DFT results

the lead bromide PbBr2 [P42/mnm, #136] (-0.5% biaxial strain parallel to (001)) was studied in PBE, where its hole effective mass mh* harmonically averaged over directions equals 1.079 m_0.

the bismuth iron aluminum sulfide Bi2FeAlS6 [R3, #146] was studied in BLYP, where its magnetic moment equals 0.50 Bohr magnetons per atom.

Within PBEsol, ScBP2 [P-3m1] (at 2.5 GPa) is found to have a cell volume per atom of 14.4 Å³/atom.

Within WC, TaVO5 [Pmn21] (+0.8% biaxial strain in the (010) plane) is found to have a cell volume per atom of 13.0 Å³/atom. In experiments on unstrained TaVO5 (Pnma), the volume is 16.19 Å³/atom (diffraction).

HfGeO4 [I41/a, #88] (+3% biaxial strain parallel to (001)) was studied in PET-OMAD-S+D3(BJ) (machine-learned potential), where its cell volume per atom equals 10.5 Å³/atom. In the lab, unstrained HfGeO4 (I41/a) shows a volume of 10.34 Å³/atom (diffraction).

Within BLYP, the Co-Rh-Ni-Al compound CoRhNiAl3 [P4mm, #99] (lattice parameters set to IrRhNiAl3 values) is found to have a calculated E_gap of 0.00 eV.

Within r2SCAN, the cadmium indium gallium selenide CdInGaSe4 [I-4, #82] (-1.5% biaxial strain parallel to (110)) is found to have a c of 11.24 angstrom, a density of 5.410 g cm⁻³, an average nearest-neighbor distance ⟨dNN⟩ of 2.476 angstrom, a shortest bond length from Se to its first coordination sphere of 2.412 angstrom, a longest Se bond length in the first coordination shell of 2.665 angstrom and a (110) out-of-plane strain of 0.911 %.

A 2D slab of Sb2S3 was studied in PET-MAD-S 1.6 (machine-learned potential), where its lowest zone-center optical phonon frequency (negative if imaginary) equals 47.48 cm^-1.

Within PBE+D3(BJ), NiPS3 [C2/m, #12] (uniaxial [010] strain of +1.2%) (remark: not the ground state) is found to have a density of states within about 0.2 eV of the Fermi energy of 0.290 states/eV per atom, a spin polarization P close to the Fermi level of -1.05 %, a maximum local spin moment of 1.191 μB, a strain energy Es of 0.972 meV/atom and a uniaxial stress σ (positive in tension) of 1.538 GPa. As measured, unstrained NiPS3 (C2/m) has an ordered moment of 1.05 μB (for Ni, by neutron diffraction).

Within vdW-DF-cx, the potassium sodium chloride K2NaCl3 [I4/mmm, #139] (-3% biaxial strain parallel to (001), zero out-of-plane strain) is found to have a hole effective mass mh* harmonically averaged over directions of 1.708 m_0, a strain energy Es of 9.301 meV/atom and an average in-plane normal stress (+ tensile, − compressive) of -1.901 GPa.

the Fe-Pt-Pd compound FePtPd2 [Fm-3m, #225] (under 6 GPa) was studied in r2SCAN, where its magnetic moment equals 1.03 Bohr magnetons per atom.

HfSiO4 [P-3m1, #164] (under 2 GPa) was studied in CHGNet 0.3.0 (machine-learned potential), where its cell volume per atom equals 22.2 Å³/atom. Experimentally, HfSiO4 (I41/amd) at ambient pressure has a volume of 10.73 Å³/atom (diffraction).

Within r2SCAN, a 2D slab of platinum selenide PtSe2 (+1.5% equibiaxial in-plane strain) is found to have a strain energy Es of 5.066 meV/atom and a mean in-plane 2D stress (positive = tensile) of 1.481 N/m.

the zirconium hafnium oxide ZrHfO4 [Cmmm, #65] was studied in LAK (remark: doubtful: it includes the strain energy of another functional's geometry), where its enthalpy of formation equals -3.85 eV/atom.

Ti3Co3Ge2Si [P-62m] was studied in PBE, where its spin polarization P close to the Fermi level equals 9.45 % and its maximum local spin moment equals 0.211 μB.

the magnesium cadmium zinc oxide Mg2Cd3Zn3O8 [P3m1, #156] was studied in HSE06@PBE, where its calculated E_gap equals 1.69 eV.